| Compound | Symmetry | System | Method | Theoretical band gap [eV] | measured |
|---|---|---|---|---|---|
| B1 strontium sulphide | - | +3% [001] uniaxial strain | PBEsol+D3(BJ) | 2.2 | unstrained SrS (face-centred cubic, Fm-3m): band gap 4.3 eV |
| Ta3VO10 (tantalum vanadium oxide) | No. 6 | (100) biaxial strain, ε = +1.5% | r²SCAN | 1.7 | - |
| MgTe | P6422 | - | HSE06@PBE | 2.4 | MgTe (phase not stated): band gap 3.49 eV |
| Ag2MgPb intermetallic | No. 194 | - | LAK | 0.0 | - |
| B3 beryllium selenide | - | -1% [110] uniaxial strain | LDA | 2.3 | unstrained BeSe (F-43m): band gap 4.0 eV |
| rock salt caesium fluoride | - | (001) biaxial strain, ε = +2% | GW (G₀W₀@PBE) | 8.1 | unstrained CsF (Fm-3m): band gap 10.0 eV |
| AuCuO (gold copper oxide) | No. 67 | - | LDA | 0.2 | - |
| MgInAlO4 | R3m | at 4.5 GPa | r²SCAN | 3.5 | - |
| Co2CO | P-6m2 | on the lattice of Cr2CO | MS2 | 0.0 | - |
| demicheleite-(Br) (bismuth sulfide bromide) | - | under uniaxial strain of +2.25% in the [010] direction, other dimensions fixed | PBE0@PBE | 3.2 | unstrained BiSBr (Pnma): optical gap 1.96 eV (optical absorption) |
| Pb2ZrHfO6 (lead zirconium hafnium oxide) | No. 99 | at the lattice parameters of Pb2ZrTiO6 | HSE | 3.2 | - |
| 3C-aluminium nitride | - | - | PBEsol+SOC | 3.2 | band gap 5.4 eV (zincblende, 298 K) |
| PbZnTe2 | I4/mcm | at 2 GPa | HSE03 | 0.3 | - |
| MnPS3 | C2/m | +1% biaxial strain in the (001) plane, other dimensions held | vdW-DF | 1.1 | unstrained MnPS3 (monoclinic, C2/m): optical gap 3.0 eV |
| K2Se5 (dipotassium pentaselenide) | No. 19 | - | HSE06@PBE | 1.8 | - |
| As2OSe2 | No. 129 | - | LDA | 0.0 | - |
| WSSe | No. 187 | at the lattice parameters of ReSSe | HSE | 1.3 | WSSe (P3m1): optical gap 1.9 eV (film, 1 layer, 0 K, photoluminescence) |
| WSTe | No. 156 | at the lattice parameters of HfSTe | PBE+rVV10L | 0.0 | - |
| SbNbC2 | - | atomically thin sheet, uniaxial strain of +2.4% in the sheet plane, transverse to the shortest primitive vector | GGA-PBEsol | 0.7 | - |
| CaPbTe2 | P4/mmm | +0.8% biaxial strain in the (001) plane | PBE0@PBE | 2.1 | - |
| LuTaO4 (lutetium orthotantalate) | No. 14 | - | r²SCAN+rVV10 | 4.2 | - |
| HfSi3O8 | No. 156 | - | GGA-PBEsol | 4.9 | - |
| ZrPtS4 (zirconium platinum sulfide) | - | atomically thin sheet, uniaxial strain of +1% in the sheet plane, transverse to the shortest primitive vector | GFN1-xTB (tight binding) | 0.8 | - |
| InAl5N6 | P3m1 | at 15 GPa | GGA-PBEsol | 1.5 | - |